First-principles data

In experiments on Cu3NbS4 (P-43m), the volume is 20.80 Å³/atom (294 K, diffraction). According to r2SCAN+rVV10, Cu3NbS4 [I-42m] has an atomic volume of 19.0 Å³ per atom.